First-principles data

When Li2IrO3 (C2/m) is measured, a = 5.175, b = 8.936, c = 5.119 Å (single crystal, 295 K, single-crystal X-ray diffraction, on the paper's own axes). With PBE+D3, we obtain for alpha-Li2IrO3 in C2/m a lattice constant a of 4.956 angstrom, a unit cell dimension b of 8.967 angstrom, a c-axis length of 5.078 angstrom and a crystallographic angle β of 108.67 deg. Measurements on LaN (Fm-3m) find a Debye temperature of 300 K (B1, calorimetric, computed per mole of metal atoms, not per mole of all atoms, low-temperature specific heat). Calculations on rock-salt LaN in Fm-3m with DFT (r2SCAN) yield a longitudinal wave velocity vl of 5.78 km s⁻¹, a shear wave velocity of 3.25 km s⁻¹ and a TD of 406 K.